DFT results

We ran r2SCAN on tetragonal GaAsS4 (space group I-4) and found that its volume per atom is 24 Å³ per atom.
When orthorhombic germania (GeO2) (space group Pna21) is calculated with r2SCAN (remark: doubtful: two programs disagree under PBEsol), the volume per atom is 15 Å³ per atom. Experiment gives GeO2 (P42/mnm) a volume of 9.22 Å³/atom (diffraction).
We ran SevenNet-0 (machine-learned potential) on monoclinic CsTaOBr2Cl2 (space group C2) and found that its volume per atom is 31 Å³ per atom.
We ran PBE0 on monoclinic ScBiO3 (space group Cc) (-1.5% equibiaxial strain in (001)) and found that its volume per atom is 13 Å³ per atom. In experiments on unstrained ScBiO3 (C2), the volume is 13.73 Å³/atom (diffraction).
We ran rSCAN on trigonal TaV2W3C3 (space group P3m1) and found that its volume per atom is 12 Å³ per atom.
We ran HSE06 on TiTaWRu3 (space group P3m1) and found that its volume per atom is 15 Å³ per atom.
When cubic perovskite BaMoO3 is calculated with SG4, the volume per atom is 13 Å³ per atom.
We ran PBEsol on tetragonal AgHg2GaTe4 (space group I-42m) (+1.2% equibiaxial strain in (001)) and found that its volume per atom is 32 Å³ per atom.